Calculated properties

Crystal & Space group & experimental value & Method & Result \\
\hline
Th7Rh3 & P63mc & a = 10.028, c = 6.293 Å (diffraction) & HSE & lattice parameter along the a axis 9.997 Å; c 6.298 Å \\
Ga₄SnSe₇ & Pc, no. 7 & a = 7.577, b = 6.666, c = 13.023 Å (293 K, X-ray diffraction, on the paper's own axes) & vdW-DF2 & lattice parameter along the a axis 7.948 Å; b-axis length 6.996 Å; c 13.664 Å; interaxial angle β 106.74 degrees \\
KBiSe₂ & R3̄m, no. 166 & a = 4.264, c = 23.029 Å (298 K, diffraction) & RPBE & lattice parameter along the a axis 4.380 Å; c 23.739 Å \\
tetragonal Na₃PS₄ & P4̄2₁c, no. 114 & a = 6.952, c = 7.076 Å (tetragonal) & r2SCAN+D4 & lattice parameter along the a axis 6.883 Å; c 7.064 Å \\